Computed values

Calculations on InGa2Al3N6 (space group Cm) (+2.4% biaxial strain in the (010) plane) with PBE+D3 (remark: doubtful) yield an orientationally averaged effective hole mass (harmonic average) of 0.604 m_e.
With DFT-PBEsol, we obtain for monoclinic Si6TaTiV (space group P2) an atomic volume of 14 Å^3/atom.
With TPSS, we obtain for monoclinic ordered Na0.5Li1.5CO3 (space group C2/m) (at a pressure of 12 GPa) a computed energy band gap of 4.5 eV.
Calculations on monoclinic Al2GaP3 (space group Cc) ((001) in-plane biaxial strain of +3%) with PET-MAD-S 1.6 (machine-learned potential) yield a strain energy E_s of 19.52 meV per atom and a half-trace of the in-plane stress tensor (compression negative) of 4.935 GPa.
With DFT-PBE, we obtain for monoclinic Fe3NiP4 (space group Pm) (uniaxial strain ε = -1.5% along [100]) a mean density of states in a window of roughly ±0.2 eV centred on E_F of 0.358 states/eV per atom.
Calculations on orthorhombic P2TiV (space group Imm2) ((010) in-plane biaxial strain of +1.6%) with DFT-PBEsol (remark: doubtful: the smearing may have much effect on the result) yield a magnetic moment per atom of 0.0 μB per atom.
With GW (G0W0@PBE), we obtain for In4P3As (space group Cm) a computed lowest direct bandgap of 0.856 eV.
With DFT-r2SCAN, we obtain for EuSnN2 (space group P3m1) (-0.8% biaxial strain in the (0001) plane) an average Fermi velocity of 1.441 10⁵ m/s and a highest spin moment of any atom of 6.284 μB.
With DFT-PBE, we obtain for 2H-silicon carbide ((0001) in-plane biaxial strain of +3%) an atomic volume of 11 Å^3/atom. Experimentally, unstrained SiC (P63mc) has a volume of 10.34 Å³/atom (diffraction).
Calculations on trigonal ordered In0.5Al0.5N (space group P3m1) (with the lattice vectors of InGaN2) with GW (G0W0@PBE) yield a computed lowest direct bandgap of 1.224 eV. Experiment gives In0.5Al0.5N (alloy, wurtzite, P63mc) an optical gap of 2.56 eV (film, sputtered on sapphire, degenerate n-type 10^20-10^21 cm-3, Burstein-Moss shifted).
Calculations on KRuO4 (space group I41/a) with DFT-PBE (remark: doubtful: the average over energy may be far from the value at the Fermi level itself, and can even change the other way) yield a mean density of states in a window of roughly ±0.4 eV centred on E_F of 0.540 states/eV per atom and a spin polarisation in the vicinity of the Fermi level of 54.06 %.
Calculations on tetragonal hafnium germanate (space group P-4m2) with DFT-PBEsol yield an atomic volume of 10 Å^3/atom. In experiments on HfGeO4 (I41/a), the volume is 10.34 Å³/atom (diffraction).
With DFT (LDA), we obtain for rhombohedral AlBiO3 (space group R3m) (biaxially strained by +1.5% in the (0001) plane, cell otherwise fixed) a CBM effective mass of 0.27 m_e.
Calculations on monoclinic ordered Ga1.5Al0.5O3 (space group Cm) with DFT-PBEsol yield a minimum first-shell distance around Al of 1.870 Å and a maximum first-shell Al–neighbour separation r_max of 2.021 Å.
With r2SCAN+rVV10, we obtain for monoclinic Ge3O8Ti (space group C2/m) ((010) in-plane biaxial strain of -1%) a CBM effective mass of 1.41 m_e.
Calculations on monoclinic CoHf2PtSi4 (space group Pm) with DFT (LDA) yield a minimum first-shell distance around Hf of 2.608 Å and a maximum first-shell Hf–neighbour separation r_max of 3.088 Å.
With optB88-vdW, we obtain for Mo2SSe3 (space group P3m1) an atomic volume of 20 Å^3/atom.
Calculations on hexagonal Al3C5Zr3 (space group P6_3/mmc) ((0001) in-plane biaxial strain of -1%) with DFT-r2SCAN yield an atomic volume of 12 Å^3/atom.
Calculations on ScHf2Nb (space group Pmm2) (-1% biaxial strain in the (001) plane) with SevenNet-0 (machine-learned potential) (remark: doubtful: it relaxed to a cell whose proportions differ from the given one's by over 8%) yield a strain energy E_s of 0.864 meV per atom and a half-trace of the in-plane stress tensor (compression negative) of -0.605 GPa.
Calculations on monoclinic Mo5N6W (space group C2/m) (uniaxial strain ε = +3% along [001]) with DFT-r2SCAN yield an atomic volume of 10 Å^3/atom.
Calculations on orthorhombic AgCuHgI4 (space group P222) ((001) in-plane biaxial strain of -1%) with DFT-PBE yield an atomic volume of 37 Å^3/atom.
Calculations on SnZrMoSe6 (space group P3m1) with DFT-HSE06 yield a computed energy band gap of 0.0 eV.
With DFT-PBEsol, we obtain for Au2CuSn3 (space group R-3c) (at 3 GPa) a lattice parameter along the a axis of 7.353 Å, a unit-cell edge length c of 15.84 Å, a mass density of 10.93 g/cm³, an average distance from each atom to its closest neighbor of 2.661 Å, a minimum first-shell distance around Cu of 2.580 Å and a maximum first-shell Cu–neighbour separation r_max of 2.770 Å.
Calculations on an isolated sheet of Se4SnTa (uniaxial strain ε_xx = -3%, x ∥ shortest lattice vector) with DFT-PBEsol yield a mean density of states in a window of roughly ±0.2 eV centred on E_F of 0.364 states/eV per atom, a strain energy E_s of 5.308 meV per atom and an in-plane uniaxial stress (+ tensile, − compressive) of -1.126 N/m.
Calculations on half-Heusler BiFeNb with DFT-PBEsol yield a stiffness matrix element C44 of 43.84 GPa, a Poisson's ratio (Voigt–Reuss–Hill average) of 0.332, a longitudinal wave velocity of the polycrystalline aggregate of 4.743 km s⁻¹, a speed of sound (shear waves, polycrystal) of 2.380 km s⁻¹ and a Debye characteristic temperature from elastic data of 302.9 K.
Calculations on La2Y2N3F3 (space group Pm) (-1.6% uniaxial strain along [001]) with DFT-PBE yield a maximum first-shell F–neighbour separation r_max of 3.157 Å and an average transverse strain of 0.668 %.
Calculations on trigonal S2SeTe3Zn6 (space group P31m) ((0001) in-plane biaxial strain of +1.6%) with HSE06@PBE yield a computed lowest direct bandgap of 1.188 eV.
With DFT (LDA), we obtain for wurtzite zinc sulphide (wurtzite-type initial configuration) an atomic volume of 19 Å^3/atom. In the lab, it shows a volume of 19.81 Å³/atom (diffraction).
With DFT-PBEsol, we obtain for monoclinic O7ScSi2Y (space group C2) ((001) in-plane biaxial strain of +1.2%) an ε_s of 10.
Calculations on monoclinic Ag3Cu3Sn2 (space group Pm) (biaxially strained by +2% in the (001) plane, cell otherwise fixed) with DFT-PBE yield an average distance from each atom to its closest neighbor of 2.755 Å, a minimum first-shell distance around Cu of 2.637 Å and a maximum first-shell Cu–neighbour separation r_max of 3.299 Å.
Calculations on trigonal MoN2V (space group P-3m1) ((0001) in-plane biaxial strain of +3%) with DFT-PBEsol yield an atomic volume of 10 Å^3/atom.
With rev-vdW-DF2, we obtain for hexagonal ordered W0.5Mo0.5S2 (space group P-6m2) (uniaxial strain ε = +3% along [11-20]) a strain energy E_s of 9.812 meV per atom and a uniaxial stress (tension positive) of 5.806 GPa.